GFN1-xTB (tight binding) predicts that InGaN2 in P3m1 (-1% uniaxial strain along [11-20]) has a volume per atom of 14.9 A^3/atom.
rVV10 predicts that rhombohedral chromium(III) chloride (-0.75% uniaxial strain along [11-20]) has a volume per atom of 22.2 A^3/atom. In experiments on unstrained CrCl3 (P3212), the volume is 22.60 Å³/atom (diffraction).
PBE predicts that trigonal InGaAlN3 in P3m1, no. 156 (-1.5% biaxial strain in the (11-20) plane) has a static dielectric constant κ of 39.9.
MACE-MPA-0 (machine-learned potential) gives CuPt-ordered Ga2AsSb in R3m (-1% uniaxial strain along [1-100]) a volume per atom of 26.7 A^3/atom.
SevenNet-l3i5 (machine-learned potential) predicts that tetragonal HfWO5 in I4mm, no. 107 has a volume per atom of 19.8 A^3/atom.
WC gives monoclinic Ge2SiC in Cm, no. 8 an average DOS within approximately ±0.2 eV of the Fermi level of 0.062 states/eV per atom.
HSEsol gives a 2D form of Cu2TeS4 (remark: doubtful: the step to a band edge, which was taken from another method's bands, may not hold here) a valence band maximum below the vacuum level of 6.31 eV.
PBE+U predicts that orthorhombic Na2MgMnF7 in Imma, no. 74 has a lattice parameter a of 7.188 angstrom, a length of lattice vector b of 10.35 angstrom and a c lattice constant of 7.683 angstrom.
PBE+D3 predicts that In5GaAs2P4 in P1 has a directional harmonic mean hole mass ⟨1/mh*⟩⁻¹ of 0.107 m_0.
LDA gives bct tin in I4/mmm, no. 139 (+2.4% biaxial strain in the (110) plane, other dimensions held) a computed energy gap of 0.00 eV. Experiment gives unstrained Sn (α (gray tin), Fd-3m) a band gap of 0.0 eV (zero-gap).
LDA gives rhombohedral CdZnSe2 in R3m, no. 160 a volume per atom of 24.6 A^3/atom.
MACE-MPA-0 (machine-learned potential) predicts that hexagonal NbMn2 in P6_3/mmc, no. 194 has a formation energy from the elements of -0.22 eV per atom. In the lab, NbMn2 (P63/mmc) shows a formation enthalpy of -45.04 kJ/mol (C14 Laves, MgZn2-type, 298 K, drop isoperibolic calorimetry in Ni bath).